Simulation summary

crystal; space group; system; theory; atomic volume [Å³/atom]; measured
V2B3; Cmcm; +2% isotropic strain within the (001) plane; r2SCAN+D3(BJ); 8.4; unstrained V2B3 (Cmcm): volume = 8.41 Å³/atom (diffraction)